Li2PtOsO6 (R-3), (0001) biaxial strain, ε = -3% by GGA-PBE -> calculated VBM–CBM gap 0.0 eV
Hf2VCN2 (I4mm) by LDA (remark: not the ground state) -> N(E) within ~0.2 eV of EF 0.525 states/eV per atom, max. atomic spin moment ms 0.003 μ_B
GaSe, two-dimensional crystal, uniaxial Δa/a0 = +1.5%, with a the shortest lattice vector by r²SCAN -> electron effective mass m* 0.16 m_e
ordered CdSe0.5Te0.5 (P3m1), (0001) biaxial strain, ε = -0.8% by GGA-PBEsol (remark: without LO-TO splitting) -> ω_max(Γ) 178 cm⁻¹
ZrGeO4 (Pmn21), ε_biax = +3% in the (100) plane, all other strains zero by AM05 -> harmonic average of the effective mass of holes over crystal directions 1.959 m_e
ScSn2VO6 (P4/mmm), with the lattice vectors of ScPb2VO6 by GGA-PBE -> average nearest-neighbor distance 2.100 Å, mean distance d_avg of the 12 nearest atoms from the Sn site 2.840 Å
Sb2S3, two-dimensional crystal, uniaxial Δa/a0 = -1.6%, with a the shortest lattice vector by HSE06@PBE -> ionization potential (IP) 6.1 eV
ordered In0.25Ga0.75N (P3m1) by PBE0@PBE -> calculated VBM–CBM gap 2.3 eV [experiment: In0.25Ga0.75N (alloy, wurtzite, P63mc): band gap = 2.71 eV (film, spectroscopic ellipsometry)]
HfSnGe4Si2O16 (Cm), (100) biaxial strain, ε = -1% by r²SCAN -> volume per atom 10 Å³/atom
InScZnO4 (R3m), (11-20) biaxial strain, ε = -1.6% by GGA-PBE (remark: doubtful) -> harmonic average of the effective mass of holes over crystal directions 2.014 m_e
KLaZr2O6 (P4/mmm) by GGA-PBE -> min. optical phonon freq. at Γ (imag. as negative) -86.57 cm⁻¹, one-third of the trace of the high-frequency dielectric tensor 4.743, orientationally averaged refractive index in the long-wavelength limit 2.178, linear birefringence (e-ray index minus o-ray index) -0.025
KSnI2Br (Amm2), pressurized to 6 GPa by GGA-PBEsol -> volume per atom 35 Å³/atom
Zr2CN (Fmmm) by GGA-PBEsol -> volume per atom 12 Å³/atom
Na2OsO4 (P-62m) by r²SCAN+rVV10 (remark: doubtful: it includes the strain energy of another functional's geometry) -> formation energy from the elements -1.5 eV atom⁻¹
Pd4Au3Ag (C2/m) by MACE-MPA-0 (machine-learned potential) -> min. optical phonon freq. at Γ (imag. as negative) 57.71 cm⁻¹
ZnTe, two-dimensional crystal by HSE -> calculated VBM–CBM gap 1.9 eV
ordered Sn0.5Ge0.5O2 (Cmmm) by GGA-PBEsol -> calculated VBM–CBM gap 0.6 eV
Sr2RuSnO6 (I4/m), uniaxial strain ε = +1.5% along [110] by GGA-PBE -> net magnetic moment μ 0.2 μ_B/atom
α-LiAlO2 (R-3m) by r²SCAN -> ε(0) 11
MgGeN2 (P3m1), (0001) biaxial strain, ε = -0.5% by GGA-PBE -> volume per atom 12 Å³/atom
Sc3InAl2N6 (C2), -3% uniaxial strain along [001], other dimensions held by r²SCAN -> electron effective mass m* 0.48 m_e
SnZn3Te4 (P4/mmm), pressurized to 2 GPa by r²SCAN -> N(E) within ~0.2 eV of EF 0.257 states/eV per atom
alpha-cristobalite SiO2 (P41212), +2% uniaxial strain along [110] by Vashishta (force field) -> strain energy 0.862 meV/atom, uniaxial stress (tension positive) 1.007 GPa
TiSi2O6 (C222), uniaxial strain ε = -0.8% along [010] by r²SCAN -> strain energy 0.221 meV/atom, uniaxial stress (tension positive) -0.670 GPa